First-principles data

Task: estimate the PET-OMat-S (machine-learned potential) result for orthorhombic VPdPt in Fddd.
Answer: Hill shear modulus 89.28 GPa, polycrystalline Young's modulus (Hill) 234.2 GPa, largest normal-mode wavenumber at the simulation cell's Brillouin-zone center 231.9 cm^-1, energy relative to the ordered Pmmm structure -8.645 meV per atom, isotropic Poisson ratio (VRH) 0.312 and longitudinal wave velocity of the polycrystalline aggregate 4.936 km/s

Q: What does PET-OMat-S (machine-learned potential) give for Co in Fm-3m?
A: The Hill shear modulus is 97.31 GPa, the polycrystalline Young's modulus (Hill) is 244.9 GPa, the single-crystal elastic constant C11 is 240.7 GPa, the single-crystal elastic constant C12 is 132.7 GPa, the single-crystal elastic constant C44 is 144.3 GPa and the isotropic Poisson ratio (VRH) is 0.258.
In experiments on it, the Young's modulus is 199.7 GPa (β (fcc), 298 K), the C11 is 225 GPa (298 K), the C12 is 160 GPa (298 K), the C44 is 92 GPa (298 K) and the Poisson's ratio is 0.337 (β (fcc), 298 K). In experiments on Co (P63/mmc), the shear modulus is 75 GPa.

Q: What does PET-MAD-S 1.6 (machine-learned potential) give for ScIr2Al in Fm-3m (on the lattice of ScIr2Cd)?
A: The Hill shear modulus is 81.79 GPa, the polycrystalline Young's modulus (Hill) is 204.9 GPa, the single-crystal elastic constant C11 is 255.1 GPa, the single-crystal elastic constant C12 is 79.59 GPa, the single-crystal elastic constant C44 is 78.03 GPa and the isotropic Poisson ratio (VRH) is 0.253.

Q: What does MACE-MPA-0 (machine-learned potential) give for CsGeO6I in P312?
A: The Hill shear modulus is 17.01 GPa, the polycrystalline Young's modulus (Hill) is 44.26 GPa, the single-crystal elastic constant C11 is 127.3 GPa, the single-crystal elastic constant C12 is 49.56 GPa, the single-crystal elastic constant C13 is 8.25 GPa and the single-crystal elastic constant C33 is 33.50 GPa.

Q: What does SevenNet-0 (machine-learned potential) give for cubic TiBiO3 in Pm-3m?
A: The Hill shear modulus is 47.97 GPa, the polycrystalline Young's modulus (Hill) is 132.6 GPa, the single-crystal elastic constant C11 is 285.7 GPa, the single-crystal elastic constant C12 is 139.1 GPa, the single-crystal elastic constant C44 is 35.87 GPa and the isotropic Poisson ratio (VRH) is 0.382.

Q: What does SevenNet-0 (machine-learned potential) give for tetragonal Ac2HfN2Te2 in I4/mmm?
A: The Hill shear modulus is 35.32 GPa, the polycrystalline Young's modulus (Hill) is 93.66 GPa, the single-crystal elastic constant C11 is 176.8 GPa, the single-crystal elastic constant C12 is 102.0 GPa, the single-crystal elastic constant C13 is 46.54 GPa and the single-crystal elastic constant C33 is 110.8 GPa.

Task: estimate the SevenNet-l3i5 (machine-learned potential) result for orthorhombic NiAg5 in Cmmm.
Answer: Hill shear modulus 34.13 GPa, polycrystalline Young's modulus (Hill) 93.09 GPa, isotropic Poisson ratio (VRH) 0.364, longitudinal wave velocity of the polycrystalline aggregate 4.039 km/s, polycrystalline transverse sound velocity 1.870 km/s and ΘD (elastic) 244.1 K

Task: estimate the SevenNet-0 (machine-learned potential) result for CrCu5 in C2/m.
Answer: Hill shear modulus 36.34 GPa, polycrystalline Young's modulus (Hill) 99.86 GPa, largest normal-mode wavenumber at the simulation cell's Brillouin-zone center 232.1 cm^-1, isotropic Poisson ratio (VRH) 0.374, longitudinal wave velocity of the polycrystalline aggregate 4.605 km/s and polycrystalline transverse sound velocity 2.066 km/s

Task: estimate the MACE-MPA-0 (machine-learned potential) result for tetragonal ReNi4Pd2Zn in P-4m2.
Answer: Hill shear modulus 82.77 GPa, polycrystalline Young's modulus (Hill) 216.3 GPa, single-crystal elastic constant C11 278.0 GPa, single-crystal elastic constant C12 160.9 GPa, single-crystal elastic constant C13 145.0 GPa and single-crystal elastic constant C33 233.0 GPa

Task: estimate the PET-OMat-S (machine-learned potential) result for hexagonal Ti6SnBi2 in P-62m.
Answer: Hill shear modulus 24.71 GPa, polycrystalline Young's modulus (Hill) 68.44 GPa, single-crystal elastic constant C11 134.2 GPa, single-crystal elastic constant C12 100.8 GPa, single-crystal elastic constant C13 82.66 GPa and single-crystal elastic constant C33 108.7 GPa

Q: What does EAM (force field) give for monoclinic Ni2CuAl in P2/m (remark: doubtful: it relaxed to a cell whose proportions differ from the given one's by over 8%)?
A: The Hill shear modulus is 36.94 GPa, the polycrystalline Young's modulus (Hill) is 94.63 GPa, the isotropic Poisson ratio (VRH) is 0.281, the longitudinal wave velocity of the polycrystalline aggregate is 4.159 km/s, the polycrystalline transverse sound velocity is 2.296 km/s and the ΘD (elastic) is 329.8 K.

Task: estimate the PET-OMat-S (machine-learned potential) result for BaAgAuSiTe3Se in P1.
Answer: Hill shear modulus 9.55 GPa, polycrystalline Young's modulus (Hill) 25.20 GPa, isotropic Poisson ratio (VRH) 0.319, longitudinal wave velocity of the polycrystalline aggregate 2.451 km/s, polycrystalline transverse sound velocity 1.263 km/s and ΘD (elastic) 132.2 K

Task: estimate the MACE-MPA-0 (machine-learned potential) result for tetragonal AuAg4Zn4 in I4/mmm (remark: doubtful: it relaxed to a cell whose proportions differ from the given one's by over 8%).
Answer: Hill shear modulus 18.19 GPa, polycrystalline Young's modulus (Hill) 51.03 GPa, single-crystal elastic constant C11 99.47 GPa, single-crystal elastic constant C12 82.25 GPa, single-crystal elastic constant C13 85.27 GPa and single-crystal elastic constant C33 86.95 GPa

Q: What does MACE-MPA-0 (machine-learned potential) give for rhombohedral TaIr3O8 in R-3?
A: The Hill shear modulus is 85.67 GPa, the polycrystalline Young's modulus (Hill) is 232.2 GPa, the single-crystal elastic constant C11 is 403.5 GPa, the single-crystal elastic constant C12 is 170.1 GPa, the single-crystal elastic constant C13 is 244.5 GPa and the single-crystal elastic constant C33 is 291.8 GPa.

Task: estimate the DFT-PBEsol result for cubic LiNbRhAl in F-43m.
Answer: Hill shear modulus 90.18 GPa, polycrystalline Young's modulus (Hill) 228.3 GPa, single-crystal elastic constant C11 239.0 GPa, single-crystal elastic constant C12 124.0 GPa, single-crystal elastic constant C44 121.9 GPa and isotropic Poisson ratio (VRH) 0.266

Task: estimate the SevenNet-0 (machine-learned potential) result for tetragonal LaTiAl2O6 in P4/mmm.
Answer: Hill shear modulus 89.87 GPa, polycrystalline Young's modulus (Hill) 237.2 GPa, single-crystal elastic constant C11 341.6 GPa, single-crystal elastic constant C12 176.1 GPa, single-crystal elastic constant C13 144.5 GPa and single-crystal elastic constant C33 362.7 GPa